{"compound": "Fe₅La", "space_group": "P6/mmm, no. 191", "method": "PET-OMat-S (machine-learned potential)", "bulk modulus B0 [GPa]": 91}
{"compound": "Ge₂LaMn₂", "space_group": "I4/mmm, no. 139", "system": "opposite spins on successive (100) layers", "method": "DFT (PBEsol)", "volume per atom [Å³ per atom]": 18.0}
{"compound": "Hf3Zr2N5", "space_group": "R-3m", "method": "PET-OMat-S (machine-learned potential)", "ΔEf [eV atom⁻¹]": -1.81}
{"compound": "ruthenium tetraboride", "space_group": "Pnnm, no. 58", "system": "pressurized to 8 GPa", "method": "revPBE", "density of electronic states g(E) within roughly 0.2 eV on either side of the Fermi level [states/eV per atom]": 0.244}
{"compound": "SiSn", "space_group": "Pm-3m", "method": "DFT (PBE)", "calculated density [g/cc]": 5.636, "average distance from each atom to its closest neighbor [Å]": 3.040, "a [Å]": 3.510, "closest interatomic contact involving tin [Å]": 3.040}
{"compound": "AgBr₆CrK₂", "space_group": "Fm-3m, no. 225", "method": "DFT (PBEsol)", "largest local spin magnetic moment μ_spin [Bohr magnetons]": 2.921}
{"compound": "ordered W₀.₅Mo₀.₅S₁.₇₅Se₀.₂₅", "space_group": "Cm, no. 8", "method": "PBE+D3(BJ)", "volume per atom [Å³ per atom]": 17.6}
{"compound": "Co2OS", "space_group": "P-6m2", "system": "at 10 GPa", "method": "rSCAN", "average band velocity magnitude at EF [10⁵ m/s]": 2.262}
{"compound": "AlH₂ScTe₂", "space_group": "Pmm2, no. 25", "system": "pressurized to 4 GPa", "method": "DFT (PBE)", "density of electronic states g(E) within roughly 0.2 eV on either side of the Fermi level [states/eV per atom]": 0.200}
{"compound": "MnP-type palladium monosilicide", "space_group": "Pnma, no. 62", "method": "PET-OMat-S (machine-learned potential)", "lowest zone-center optical phonon frequency (negative if imaginary) [cm^-1]": 81.88}
{"compound": "BrCsGeI₂", "space_group": "Pmmm, no. 47", "system": "(001) plane strained biaxially by +2%, remaining dimensions unchanged", "method": "DFT (PBE)", "lowest zone-center optical phonon frequency (negative if imaginary) [cm^-1]": -131.9}
{"compound": "Ga3AlAs4", "space_group": "Pmm2", "method": "PET-OMAD-S (machine-learned potential)", "remark": "without LO-TO splitting", "ω_max(Γ) [cm^-1]": 354}
{"compound": "Co₂IrSi₆", "space_group": "Immm, no. 71", "method": "MACE-MPA-0 (machine-learned potential)", "remark": "without LO-TO splitting", "ω_max(Γ) [cm^-1]": 382}
{"compound": "Cd2SeTe", "space_group": "P4/nmm", "system": "started as Pmn21", "method": "rev-vdW-DF2", "ΔEf [eV atom⁻¹]": -0.36}
{"compound": "nitratine (NaNO3)", "space_group": "R-3c", "system": "+2.25% shear strain between [0001] and [11-20]", "method": "DFT (PBEsol)", "remark": "doubtful", "average electron effective mass [m₀]": 2.36}
{"compound": "Bi₂FeO₆Ru", "space_group": "R3, no. 146", "method": "MACE-MPA-0 (machine-learned potential)", "C44 [GPa]": 45.51}
{"compound": "ordered Hf₀.₅Zr₀.₅Se₂", "space_group": "R-3m, no. 166", "method": "PET-OMat-S (machine-learned potential)", "volume per atom [Å³ per atom]": 22.3}
{"compound": "LiAgNb2O6", "space_group": "R3", "system": "+2.4% biaxial strain in the (0001) plane", "method": "PET-OMAD-S (machine-learned potential)", "energy difference ΔE with respect to the unstrained lattice [meV per atom]": 12.46, "mean in-plane stress σ∥ (positive = tensile) [GPa]": 6.567}
{"compound": "Au₂In₂O₃Se₃", "space_group": "C2, no. 5", "method": "HSE06@PBE", "computed smallest direct gap [eV]": 1.157}
{"compound": "Al₂Bi₂Li₃", "space_group": "C2/m, no. 12", "method": "PET-MAD-S 1.6 (machine-learned potential)", "bulk modulus B0 [GPa]": 27}
{"compound": "In3Ga4AlSe8", "space_group": "P3m1", "system": "+2% uniaxial strain along [1-100], other dimensions held", "method": "HSE06@PBE", "computed smallest direct gap [eV]": 1.099}
{"compound": "β-tin", "system": "biaxially strained by -2% in the (001) plane", "measured": "unstrained Sn (I41/amd): volume = 27.05 Å³/atom (diffraction)", "method": "DFT (PBEsol)", "volume per atom [Å³ per atom]": 26.1}
{"compound": "ReSe₈W₃", "space_group": "P-6m2, no. 187", "system": "pressurized to 1.5 GPa", "method": "rVV10", "a [Å]": 3.340, "c lattice constant [Å]": 25.72, "calculated density [g/cc]": 9.152, "average distance from each atom to its closest neighbor [Å]": 2.564, "average nearest-neighbor distance at the 3-coordinate Se site [Å]": 2.564}
{"compound": "indium fluoride", "space_group": "Pm-3m, no. 221", "system": "biaxially strained by -2% in the (110) plane", "measured": "unstrained InF3 (R-3c): band gap = 8.2 eV", "method": "HSE06@PBE", "computed smallest direct gap [eV]": 6.475}
{"compound": "CdPbSSe", "space_group": "P3m1, no. 156", "method": "revPBE", "hole eff. mass (directional harmonic avg.) [m₀]": 0.899}
{"compound": "TiHfCN", "space_group": "P4/mmm", "system": "-0.8% biaxial strain in the (100) plane", "method": "LAK", "density of electronic states g(E) within roughly 0.2 eV on either side of the Fermi level [states/eV per atom]": 0.282, "average band velocity magnitude at EF [10⁵ m/s]": 7.001}
{"compound": "TaNbCN", "space_group": "Pm", "system": "+3% uniaxial strain along [100]", "method": "DFT (PBEsol)", "computed bandgap energy [eV]": 0.00}
{"compound": "fergusonite yttrium niobate", "system": "uniaxially strained by -2.4% along [100]", "method": "DFT (PBEsol)", "energy difference ΔE with respect to the unstrained lattice [meV per atom]": 3.968, "uniaxial stress (+ tensile, − compressive) [GPa]": -4.495}
{"compound": "Ba₄O₁₀Ti₃", "space_group": "Cmce, no. 64", "method": "DFT (PBEsol)", "distance from Ba to its farthest first-shell neighbor [Å]": 2.874}
{"compound": "zinc-blende gallium phosphide", "space_group": "F-43m, no. 216", "measured": "Poisson's ratio = 0.244 (isotropic average of measured elastic constants), Knoop hardness = 9.45 GPa (25 g load, varies by ±1550 MPa with indenter orientation), longitudinal speed of sound = 6.32 km/s (298 K), transverse speed of sound = 3.75 km/s, Debye temperature = 446 K (sphalerite)", "method": "r²SCAN+D4", "ν_VRH": 0.230, "Vickers hardness HV from an empirical formula [GPa]": 8.947, "longitudinal sound velocity vl (polycrystalline) [km/s]": 6.364, "vt (polycrystal) [km/s]": 3.768, "elastic Debye temperature θD [K]": 457.5}
{"compound": "Ag₂GaLi", "space_group": "Fm-3m, no. 225", "method": "PET-MAD-S 1.6 (machine-learned potential)", "ΔEf [eV atom⁻¹]": -0.20}
{"compound": "NiAgAl2", "space_group": "R3m", "system": "+3% biaxial strain in the (0001) plane, other dimensions held", "method": "DFT (PBE)", "average distance from each atom to its closest neighbor [Å]": 2.623, "min. Ni–1NN distance [Å]": 2.444, "distance from Ni to its farthest first-shell neighbor [Å]": 2.444}